Computed values

| Crystal | Space group | System | measured | Theory | Remark | Result |
|---|---|---|---|---|---|---|
| scandium indium nitride ScIn2N3 | P-3m1 | - | - | PBEsol on HSE06 bands with spin–orbit coupling | - | spherically averaged electron mobility μ_n (300 K) 1255 cm²/(V s); μ_e in the basal plane at 300 K 1223 cm²/(V s); mobility of electrons parallel to the c axis at T = 300 K 1320 cm²/(V s); average electron mobility in the strained plane at 300 K 1223 cm²/(V s); out-of-plane component of the electron mobility μ_n under in-plane strain (300 K) 1320 cm²/(V s); μ_h (300 K, directional average) 122.8 cm²/(V s) |
| As2Ga3Sb | P63mc | - | - | GGA-PBEsol | - | mean atomic volume 25 A^3/atom |
| CuO3Si | Pmma | under uniaxial strain of -1.5% in the [010] direction | CuO3Si (orthorhombic, CuGeO3 type, Pmma): a = 8.774, b = 2.833, c = 4.636 Å (powder, standard setting, X-ray diffraction, on the paper's own axes) | r2SCAN+D3(BJ) | not the ground state | lattice parameter a 8.585 angstrom; b 2.786 angstrom; c-axis length 4.665 angstrom; theoretical density 4.156 g/cm^3; ⟨d_NN⟩ 1.680 angstrom; minimum distance from Si to its nearest neighbors 1.614 angstrom |
| YTlSe2 | P63/mmc | - | - | MN15-L | - | hole effective mass (harmonic mean over directions) 0.316 m_0 |